Calculated properties

crystal, space group, system, method, remark, magnetic moment [μB per atom], experimental value
Fe2Pt, Cmmm, lattice parameters set to Fe2Co values, HISS, -, 2.21, -
Cs2NiO2, I4/mmm, -, DFT (r2SCAN), -, 0.40, -
CuCrSe2, R3m, at 15 GPa, v2-sregTM, -, 0.74, -
NaFeO6Br, P312, -, SCAN, -, 0.22, -
ErMnIr4, F-43m, -, LDA+U+SOC, not the ground state, 1.24, -
MnRuNiAl, F-43m, +0.75% uniaxial strain along [001], WC, -, 0.99, -
Ni3Pd, Pm-3m, on the lattice of Ni3Fe, DFT (PBEsol), -, 0.59, "unstrained Ni0.75Pd0.25 (alloy, Fm-3m): saturation moment per atom 0.59 μB"
Li3Ru, P63/mmc, lattice parameters set to Mg3Ru values, SOGGA, -, 0.29, -
CrCo2In Heusler alloy, -, -, PBEsol+SOC, -, 0.79, saturation moment per atom 0.295 μB (at 4.2 or 5 K)
TbTlSe2, R-3m, -, DFT (PBEsol), -, 1.50, -
MnFe2Ni, I4/mmm, -, DFT-LDA, doubtful, 0.46, -
MnAsS4, C2/m, -, rVV10, -, 0.36, -
pyrochlore Lu2V2O7, -, pressure: 6 GPa, hybrid DFT (HSE06), -, 0.18, "Lu2V2O7 (Fd-3m): net moment 0.176 μB/atom (at 5 K, by magnetisation measurements, on a polycrystal)"
ordered CrTe0.75Se1.25, R3, -, hybrid DFT (HSE06), -, 1.17, -
TiBiS2, P-6m2, on the lattice of TiBiSe2, DFT (PBEsol), -, 0.16, -
FeGa2Te4, P-42m, -, DFT (PBEsol), not the ground state, 0.56, -
Ti3Mg2, R-3m, (0001) in-plane biaxial strain of -0.8%, LDA (VWN), -, 0.32, -
MnFeNiGa, Imm2, -, SCAN+rVV10, -, 1.03, "MnFeNiGa (F-43m): saturation moment per atom 0.8625 μB (5 K, SQUID magnetometry)"
TaCo3Zn2, P4/mmm, -, DFT (PBEsol), -, 0.02, -
CrGa2Se4, P-3m1, -, LDA+U, -, 0.55, -
Ti6CoCuRh4, I4/mmm, -, BEEF-vdW, doubtful, 0.11, -
WFe2Ni, P4/mmm, pressure: 5 GPa, AM05, -, 0.44, -
MgMn5SSe5, Cm, -, DFT (r2SCAN), not the ground state, 2.08, -
TiIrCo4, F-43m, -, rev-vdW-DF2, -, 0.98, -
V2Ru2PtAu3, Fmmm, -, DFT (PBEsol), -, 0.19, -
Heusler MnFe2Si, -, "[110], [001] shear strain component = +2.4%", hybrid DFT (HSE06), "doubtful: the cells may be in different spin or electronic states, so their differences needn't come from the stated change", 2.22, "unstrained MnFe2Si (L2_1, Fm-3m): saturation moment per atom 0.583 μB"
inverse Heusler Mn2FeAl, F-43m, lattice parameters set to Mn2FeGa values, HSE12, -, 2.87, -
CoNi5, P-62m, lattice parameters set to CoPd5 values, HSE03, "doubtful: the run may have ended in a false, metastable or unconverged electronic or spin state", 1.19, -
CuAl2-type diiron boride, -, pressure: 16 GPa, v2-sregTM, -, 1.29, "Fe2B (I4/mcm) at ambient pressure: saturation moment per atom 1.27 μB (0 K, absolute saturation)"
Fe3Al, Fm-3m, -, DFT (r2SCAN), -, 1.87, saturation moment per atom 1.3 μB
MgVO3, Cmcm, "(100) biaxial strain, ε∥ = +1.6%, ε⊥ = 0", HISS, -, 0.20, -
Fe2Pd5Pt, I4/mmm, -, hybrid DFT (HSE06), -, 1.18, -